Pb₃S₂Se [No. 164] by LDA => lattice constant a 4.181 Å, lattice constant c 10.27 Å
ordered CdS₀.₅Se₀.₅ [No. 156], arsenic dopant on a sulfur site (site 2 of 2), 12.5% As-doped by PBEsol => lattice constant a 4.211 Å, lattice constant c 13.88 Å, mean distance from the doped site to its 4 nearest neighbours 2.583 Å, change in volume per atom 0.625 %
TaNbN [No. 8], carbon dopant on a nitrogen site (site 2 of 2), 16.7% C-doped by PBEsol => lattice constant a 5.281 Å, lattice constant b 9.148 Å, lattice constant c 4.930 Å, mean distance from the doped site to its 6 nearest neighbours 2.154 Å, change in volume per atom 0.653 %
ordered Ga₀.₄Al₀.₆As₀.₆Sb₀.₄ [No. 8], silicon dopant on an aluminum site (site 2 of 3), 1 in every 9 substituted by PBEsol => lattice constant a 7.224 Å, lattice constant b 4.167 Å, lattice constant c 16.95 Å, mean distance from the doped site to its 4 nearest neighbours 2.461 Å, change in volume per atom 0.035 %
CeAl2 [Fd-3m], Zr substituting for Ce, 25% Zr by PBEsol => lattice constant a 7.773 Å, mean distance from the doped site to its 16 nearest neighbours 3.242 Å, change in volume per atom -3.791 %
Ba4Nb2O9 [P63/m], Pb substituting for Ba (site 3 of 3), 1 in 8 by PBEsol => lattice constant a 6.048 Å, lattice constant c 16.06 Å, mean distance from the doped site to its 6 nearest neighbours 2.471 Å, change in volume per atom -2.648 %
Fe5PtNi4 [P2/m], Cu substituting for Ni (next to 8 Fe, 3 Ni and 1 Pt), 25% Cu by PBE => lattice constant a 4.473 Å, lattice constant b 2.582 Å, lattice constant c 10.56 Å, mean distance from the doped site to its 12 nearest neighbours 2.589 Å, change in volume per atom 1.006 %
tungstia (WO₃) [No. 65], +0.75% biaxial strain in the (110) plane by PBEsol => lattice constant a 5.362 Å, lattice constant b 5.416 Å, lattice constant c 3.830 Å
Li₄SrN₂ [No. 141] by PBEsol => lattice constant a 3.782 Å, lattice constant c 26.68 Å, density 2.495 g/cm³, mean distance to the nearest neighbour 2.054 Å, shortest distance between two atoms 1.894 Å; vs experiment: a = 3.822, c = 27.042 Å (tetragonal Li4SrN2 type, X-ray diffraction)
rock-salt zirconium(IV) carbide [No. 225] by PBEsol => lattice constant a 4.664 Å; vs experiment: a = 4.67 Å (face-centred cubic)
ScBi₂AlO₆ [No. 146], tin dopant on a bismuth site (site 1 of 2), 1 in every 6 substituted by PBEsol => lattice constant a 5.512 Å, lattice constant c 13.83 Å, mean distance from the doped site to its 6 nearest neighbours 2.293 Å, change in volume per atom -0.805 %
HfPt2Se6 [P-3m1] by PBE+D3(BJ) => lattice constant a 3.736 Å, lattice constant c 16.03 Å
zinc-blende Si₀.₅Ge₀.₅ by PBEsol => lattice constant a 5.557 Å
rock-salt CrN [Fm-3m], Zr substituting for Cr, 1 in 16 by PBEsol (remark: not the ground state) => lattice constant a 4.103 Å, mean distance from the doped site to its 6 nearest neighbours 2.148 Å, change in volume per atom 3.143 %
MnNiGe [No. 194], aluminum dopant on a germanium site, ε_biaxial = -2%, strain plane (0001) in the ordered-cell basis, Al doping level 16.7% by PBE => lattice constant a 4.003 Å, lattice constant c 5.298 Å, mean distance from the doped site to its 3 nearest neighbours 2.322 Å, change in volume per atom -0.391 %
Zr2Ga [I4/mcm] by r2SCAN => lattice constant a 6.703 Å, lattice constant c 5.439 Å; vs experiment: a = 6.708, c = 5.437 Å (diffraction)
HgZnC2O6 [R-3], Bi substituting for Hg, 1 in 4 by PBE => lattice constant a 4.928 Å, lattice constant c 16.60 Å, mean distance from the doped site to its 6 nearest neighbours 2.424 Å, change in volume per atom 3.231 %
ordered W₀.₅Mo₀.₅Se₁.₅Te₀.₅ [No. 156], antimony dopant on a molybdenum site, 1 in every 4 substituted by PBE+D3(BJ) => lattice constant a 3.429 Å, lattice constant c 12.77 Å, mean distance from the doped site to its 6 nearest neighbours 2.689 Å, change in volume per atom 4.075 %
scandium orthotantalate (ScTaO₄) [No. 65], -1.6% biaxial strain in the (001) plane, {001} in the parent tetragonal cell by PBEsol => lattice constant a 6.553 Å, lattice constant b 6.742 Å, lattice constant c 3.143 Å
NbWSe₄ [No. 12] by r2SCAN+D3(BJ) => lattice constant a 26.42 Å, lattice constant b 3.382 Å, lattice constant c 5.850 Å, density 7.721 g/cm³, mean distance to the nearest neighbour 2.542 Å, β of the conventional cell 102.7 °
aluminum(III) oxide (Al₂O₃), (100) film, ca. 12 Å thick by PBEsol => lattice constant a 2.923 Å, lattice constant b 5.641 Å, mean distance to the nearest neighbour 1.791 Å, height between the outermost atoms 9.610 Å
CeAgZnAs₂ [No. 156] by PBE => lattice constant a 4.324 Å, lattice constant c 6.917 Å
TiMoS₂Se₂ [No. 156], chlorine dopant on a selenium site (site 1 of 4), 1 in every 12 substituted by PBE+D3(BJ) => lattice constant a 3.283 Å, lattice constant c 24.41 Å, mean distance from the doped site to its 3 nearest neighbours 2.490 Å, change in volume per atom -0.377 %
Si₅C₃Ge₂ [No. 8], bismuth dopant on a silicon site (site 5 of 5), 1 in every 15 substituted by r2SCAN => lattice constant a 12.19 Å, lattice constant b 3.150 Å, lattice constant c 8.760 Å, mean distance from the doped site to its nearest neighbour 2.385 Å, change in volume per atom 2.519 %